DFT results

## WVO4 (#14)
MACE-MPA-0 (machine-learned potential) results
B0: 149 GPa

## CdCo2O3 (#156)
PET-OMat-S (machine-learned potential) results
remark: not the ground state
B0: 112 GPa

## Cd2SbI (#123)
PET-MAD-S 1.6 (machine-learned potential) results
B0: 39 GPa

## WFe2B3 (Amm2)
SevenNet-l3i5 (machine-learned potential) results
B0: 266 GPa

## L12 NbZn3 (#221)
SevenNet-0 (machine-learned potential) results
B0: 133 GPa

## Si2As2O (#36)
SevenNet-l3i5 (machine-learned potential) results
B0: 30 GPa

## CdCoO2 (P-4m2)
PET-OMat-S (machine-learned potential) results
remark: not the ground state
B0: 109 GPa

## B3Al2As5 (#5)
MACE-MPA-0 (machine-learned potential) results
B0: 83 GPa

## LaAu (#221)
DFT-PBEsol results
B0: 76 GPa

## Ga6AsSb5 (#156)
SevenNet-0 (machine-learned potential) results
B0: 43 GPa

## Ag6ScAl5O12 (#162)
MACE-MPA-0 (machine-learned potential) results
B0: 151 GPa

## CoPt2Cu (#160)
PET-OMat-S (machine-learned potential) results
B0: 199 GPa

## AuCuSn8 (#21)
SevenNet-0 (machine-learned potential) results
B0: 48 GPa

## Nb3W4 (#8)
PET-OMat-S (machine-learned potential) results
B0: 238 GPa

## VNiSi (#216)
DFT-r2SCAN results
B0: 191 GPa

## WZrS3Se (#156)
GFN1-xTB (tight binding) results
remark: doubtful: it relaxed to a cell whose proportions differ from the given one's by over 8%
B0: 57 GPa

## Sb4S3Te3 (C2/m)
SevenNet-0+D3(BJ) (machine-learned potential) results
B0: 34 GPa

## InP (#166)
DFT-PBE results
B0: 53 GPa
experiment: InP (F-43m): bulk modulus 71 GPa (from measured elastic constants)

## ordered YSc2.5In0.5N4 (#123)
DFT-r2SCAN results
B0: 195 GPa

## cubic SrSnO3 (Pm-3m)
DFT-PBE results
B0: 143 GPa

## IrCu3 (#25)
DFT-PBEsol results
B0: 211 GPa

## Li3In (#225)
PET-MAD-S 1.6 (machine-learned potential) results
B0: 24 GPa

## Al3PAs2 (#156), in the Ga3PAs2 lattice
PET-OMAD-S (machine-learned potential) results
B0: 76 GPa

## TaN (#186)
DFT-r2SCAN results
B0: 264 GPa
experiment: TaN (phase not stated): bulk modulus 288 GPa

## Hf5CB4 (#166)
MACE-MPA-0 (machine-learned potential) results
B0: 191 GPa

## LuHf2NbO8 (#35)
MACE-MPA-0 (machine-learned potential) results
B0: 189 GPa

## Fe2OSe (#65)
PET-OMat-S (machine-learned potential) results
B0: 68 GPa

## TaMoRu3Co3 (#6)
SevenNet-l3i5 (machine-learned potential) results
B0: 247 GPa

## FeCoPdAu (#47)
SevenNet-0 (machine-learned potential) results
B0: 160 GPa

## ordered Ga0.5Al0.5Bi (#156), in the GaAlSb2 lattice
MACE-MPA-0 (machine-learned potential) results
B0: 75 GPa

## Ni2InAl3 (Fmm2)
MACE-MPA-0 (machine-learned potential) results
B0: 96 GPa

## VHfTaC3 (#156)
PET-OMAD-S (machine-learned potential) results
B0: 276 GPa